Calculated properties

[DFT-PBEsol] LuVO3 (space group Pm-3m) (remark: doubtful): highest spin magnetic moment among all atomic sites = 0.435 μB [experiment: LuVO3 (Pnma): ordered moment 1.2 μB (single crystal, for V, single-crystal neutron diffraction and spherical neutron polarimetry)]
[PBE+U] tetragonal Co2GaO4 (space group I41/amd, no. 141): highest spin magnetic moment among all atomic sites = 2.940 μB